DFT results

Crystal  Symmetry  System  measured  Theory  Remark  Result
KYF4  R-3m  -  -  DFT (PBE)  -  formation energy -3.71 eV per atom
ordered Sn0.5Ge0.5Se  -  nanosheet, +2.4% equibiaxial in-plane strain  -  GLLB-SC  -  mean electron effective mass 0.26 electron masses
tetragonal ThCo2Ge2  P4/nmm, tetragonal  AFM, alternating (110) planes  -  DFT (PBEsol)  -  density 10.30 g/cm³; mean distance to the nearest neighbour 2.512 Å
monoclinic ordered Ge0.375Si0.625  Cm, monoclinic  +1.5% strain along the [100] axis, no transverse cell relaxation  -  Tersoff (force field)  without LO-TO splitting  highest zone-center phonon frequency 504 cm⁻¹
Ba2HfSi2O8  P4bm  -  -  MACE-MPA-0 (machine-learned potential)  -  elastic constant C11 188.4 GPa; elastic constant C12 72.81 GPa; elastic constant C13 49.76 GPa; elastic constant C33 83.76 GPa; elastic constant C44 -11.62 GPa
orthorhombic GeSi2O6  C222, orthorhombic  +3% strain along the [001] axis, no transverse cell relaxation  -  rigid-ion Morse (force field)  -  energy relative to the unstrained cell 7.395 meV/atom; uniaxial stress, positive in tension 5.277 GPa
hexagonal WZrS3Te  P-6m2, hexagonal  -  -  optB88-vdW  -  computed band gap 0.00 eV
MgCd2CuO4  Amm2  -  -  SCAN  -  net magnetic moment 0.12 μB per atom
Fe5Co4Ni  Cmmm  -  -  RPBE  doubtful: it includes the strain energy of another functional's geometry  formation energy -0.03 eV per atom
LiH  Fm-3m  -  volume = 8.16 Å³/atom (diffraction)  DFT (PBE)  -  volume 8.2 Å³ per atom
wurtzite GaP  P63mc  -0.8% uniaxial strain along [0001]  GaP (P63mc): band gap = 2.19 eV (nanostructure, film, 10 K, photoluminescence excitation)  BLYP+D3  -  computed smallest direct gap 1.207 eV
hexagonal FeI3O9  P6_3, hexagonal  +0.8% strain applied along the [0001] axis  -  DFT (PBE)  not the ground state  mean transverse strain -0.183 %